Formula; Symmetry; measured; Functional; Result
Ga2Al4O9; P-3c1, No. 165; -; Boltzmann equation in r²SCAN; "share of the lattice thermal conductivity that is tunnelling between modes at 300 K by the Boltzmann equation in r2SCAN 5.18 %; ratio of the best direction's lattice thermal conductivity to the worst's at 300 K by the Boltzmann equation in r2SCAN 1.20; lattice thermal conductivity in its worst direction at 300 K by the Boltzmann equation in r2SCAN 14.58 W/(m K); mean width of the phonons, as a share of their frequency, in r2SCAN at 300 K 1.1 %; mean lattice thermal conductivity in r2SCAN at 300 K 15.56 W/(m K)"
Sr2MoO4; Immm; -; r²SCAN+U; energy of formation -2.76 eV/atom
TiRuTe; F-43m, No. 216; -; r²SCAN+rVV10; volume 18.8 Å³/atom
rutile-type zirconium(IV) oxide; -; ZrO2 (P21/c): volume = 11.73 Å³/atom (298 K, diffraction); r²SCAN+rVV10; volume 12.8 Å³/atom